DFT results

formula; symmetry; case; theory; remark; result; expt.
In3BP4; #38; -; DFT (PBEsol); doubtful: the gap is so narrow that the bands may be crossed or inverted; theoretical band gap 0.08 eV; -
MgZnO2; #123; at 15 GPa; DD-r²SCANH; -; theoretical minimum direct band gap 6.611 eV; MgZnO2 (alloy, P63mc): band gap 4.5 eV (film)
Na2RhO2F; #164; -; PET-OMat-S (machine-learned potential); -; "arithmetic mean of the Voigt and Reuss shear moduli 54.96 GPa; VRH-averaged elastic modulus E 137.6 GPa; elastic stiffness coefficient c11 199.7 GPa; elastic stiffness coefficient c12 59.14 GPa; elastic stiffness coefficient c13 49.22 GPa; elastic stiffness coefficient c33 135.5 GPa"; -
AgAsN2; #122; -; DFT (PBEsol); -; "arithmetic mean of the Voigt and Reuss shear moduli 44.92 GPa; VRH-averaged elastic modulus E 122.3 GPa; elastic stiffness coefficient c11 198.3 GPa; elastic stiffness coefficient c12 125.4 GPa; elastic stiffness coefficient c13 125.0 GPa; elastic stiffness coefficient c33 177.2 GPa"; -
Mo2PtCu; #25; -; HSE06 hybrid DFT; without LO-TO splitting; ω_max(Γ) 243 cm-1; -
ZnPt5P; P4/mmm; -; LDA+SOC; -; mean density of states in a window of roughly ±0.2 eV centred on EF 0.467 states/eV per atom; -
Ba2Ga3Si; #187; -; DFT (PBEsol); -; "ν_VRH 0.217; isotropic aggregate VP 4.107 km s⁻¹; shear sound speed (polycrystalline) 2.468 km s⁻¹; Debye temperature from elastic constants 271.3 K"; -
PbTe2; #140; +2.25% shear strain between [110] and [001]; HSE06 hybrid DFT; without LO-TO splitting; ω_max(Γ) 186 cm-1; -
InGaSb2O8; #2; -; AFQMC; -; energy of cohesion 4.487 eV per atom; -
LaScO3; #11; -; DFT (PBEsol); -; static relative permittivity 15.5; LaScO3 (Pnma): static permittivity 30 (298 K)
Ba2BiNbO6; #12; -; DFT (PBEsol); doubtful: two programs disagree under PBEsol; static relative permittivity 142.2; -
C2Si3; Imm2; -; TASK; -; mean density of states in a window of roughly ±0.2 eV centred on EF 0.257 states/eV per atom; -
GeSiO4; #65; -; rVV10; -; theoretical band gap 2.46 eV; -
Nb2Pd; I4/mcm; -2.4% biaxial strain in the (001) plane; PBEsol+DMFT; -; "largest screened d-shell local moment in the paramagnetic phase 0.165 μB; largest equal-time local magnetic moment of any d shell 1.766 μB; quasiparticle mass enhancement 1.143"; -
CuInSiS4; I-4; -; r²SCAN+D4; -; static relative permittivity 9.0; -
Cs2PdClBr3; #38; -; vdW-DF3-opt1; -; heat of formation -1.49 eV per atom; -
Pb2SbBr; #166; -; PET-OMAD-S (machine-learned potential); -; heat of formation -0.37 eV per atom; -
LaTi2Zn; P4/mmm; -; optB88-vdW; doubtful: it includes the strain energy of another functional's geometry; heat of formation 0.14 eV per atom; -
ReAlSn; P4/nmm; -; DFT (PBEsol); doubtful: the gap is so narrow that the bands may be crossed or inverted; theoretical band gap 0.03 eV; -
AlSiTe; #166; -; rVV10; -; electron band mass 0.30 m0; -
KLiO2; #194; -; DFT (PBEsol); -; hole effective mass mh* harmonically averaged over directions 1.524 m0; -
Ti3Ni2Ga; #123; -; HSE06 hybrid DFT; -; heat of formation -0.35 eV per atom; -
VSn2S5Se; #156; -; BEEF-vdW; doubtful: it relaxed to a cell whose proportions differ from the given one's by over 8%; magnetic moment per atom 0.11 μ_B/atom; -
MgCuP; #186; -; HSE06 hybrid DFT; doubtful: it includes the strain energy of another functional's geometry; heat of formation -0.47 eV per atom; -
Ga7Sb5As2; #160; -; PET-OMAD-S+D3(BJ) (machine-learned potential); -; frequency of the lowest Γ-point optical mode (negative values denote imaginary frequencies) 24.93 cm-1; -
CdZnSe2; Pmc21; -; evGW@r²SCAN; -; theoretical minimum direct band gap 2.210 eV; CdZnSe2 (alloy, F-43m): band gap 2.1 eV (experimental value quoted from Adachi's 2009 compilation)
BeZnTe2; #160; -1.2% biaxial strain in the (0001) plane; PBEsol on HSE06 bands with spin–orbit coupling; -; "direction-averaged μe at room temperature 216.4 cm²/(V s); electron mobility at room temperature averaged over directions in the strained plane 168.4 cm²/(V s); electron drift mobility at room temperature, perpendicular to the strain plane 312.5 cm²/(V s); μh (300 K, directional average) 357.8 cm²/(V s); μp (∥ strained plane, avg., 300 K) 464.6 cm²/(V s); out-of-plane hole mobility at room temperature (normal to the strain plane) 144.4 cm²/(V s)"; -
LaMnFeSn2; #119; -; r2SCAN meta-GGA; "not the ground state; without LO-TO splitting"; ω_max(Γ) 205 cm-1; -
La4O; #221; -; r2SCAN meta-GGA; -; frequency of the lowest Γ-point optical mode (negative values denote imaginary frequencies) 70.19 cm-1; -
Sn2TeS6; P-31m; -; PET-OMat-S+D3(BJ) (machine-learned potential); -; "arithmetic mean of the Voigt and Reuss shear moduli 18.13 GPa; VRH-averaged elastic modulus E 45.43 GPa; elastic stiffness coefficient c11 107.3 GPa; elastic stiffness coefficient c12 32.16 GPa; elastic stiffness coefficient c13 13.11 GPa; elastic stiffness coefficient c33 23.43 GPa"; -
Mn6AlGaN2; Fm-3m; -; PET-OMat-S (machine-learned potential); -; atomic volume 10.8 Å³/atom; -
RhCu2Ag2; #12; -; MACE-MPA-0 (machine-learned potential); -; atomic volume 14.9 Å³/atom; -